* orthorhombic ErCoCu (Imma): GGA-PBEsol average volume per atom 15 A^3/atom
* tetragonal ordered Hg0.2Zn0.8Te (I-4m2): LDA (remark: doubtful: it includes the strain energy of another functional's geometry) formation energy per atom -0.3 eV per atom
* tetragonal LaRu2SiAs (I4mm): r2SCAN+SOC formation energy per atom -0.9 eV per atom
* orthorhombic LuScS2BrCl (Pmm2): r2SCAN+D3(BJ) a-axis lattice constant 3.798 Å, b 5.175 Å, lattice constant c 7.738 Å, volumetric mass density 4.361 g/cm3, average distance from each atom to its closest neighbor 2.596 Å
* SnTe2 (R-3m): r2SCAN+D3(BJ) volumetric mass density 6.573 g/cm3, average distance from each atom to its closest neighbor 2.973 Å, a-axis lattice constant 4.183 Å, lattice constant c 37.41 Å, average nearest-neighbor distance at the 6-coordinate Sn site 2.974 Å
* zinc-blende PbTe: TPSS average volume per atom 49 A^3/atom [experiment: PbTe (Fm-3m): volume = 33.36 Å³/atom (120 K, diffraction)]
* trigonal CrTiSi3C5 (P3m1), +1% (0001) biaxial strain, out-of-plane dimension fixed: GGA-PBEsol min. optical phonon freq. at Γ (imag. as negative) 85.99 1/cm
* tungstenite (WS2) (P63/mmc): r2SCAN+D3(BJ) average volume per atom 18 A^3/atom [experiment: volume = 17.68 Å³/atom (diffraction)]
* Ga2AlNSb2 (I-4m2): r²SCAN (remark: without LO-TO splitting) highest optical phonon frequency at Γ 652 1/cm
* tetragonal AlB2N2P (I-4m2): GGA-PBEsol directional harmonic mean hole mass ⟨1/m_h*⟩⁻¹ 0.369 m_0, modulus of rigidity (Hill average) 166.3 GPa, Young's modulus (Voigt–Reuss–Hill average) 397.5 GPa, second-order elastic constant C11 472.3 GPa, second-order elastic constant C12 33.66 GPa
* As2OS2 (Cmc21): GGA-PBEsol calculated minimum direct energy gap 1.342 eV
* monoclinic AgIn4 (C2/m): GGA-PBEsol average volume per atom 23 A^3/atom
* tetragonal ordered AlP0.75As0.25 (I-42m): HLE16 directional harmonic mean hole mass ⟨1/m_h*⟩⁻¹ 0.388 m_0
* monoclinic MoP4 (C2/c): HSE formation energy per atom -0.4 eV per atom
* monoclinic Ba2Bi2O2Se3 (C2/m): MACE-MPA-0 (machine-learned potential) average volume per atom 28 A^3/atom [experiment: Ba2Bi2O2Se3 (P21/c): volume = 26.45 Å³/atom (295 K, diffraction)]
* Sr3Al2Se6 (I4/mmm): HSE near-Fermi-level density of states (DOS, window half-width ≈ 0.4 eV) 0.059 states/eV per atom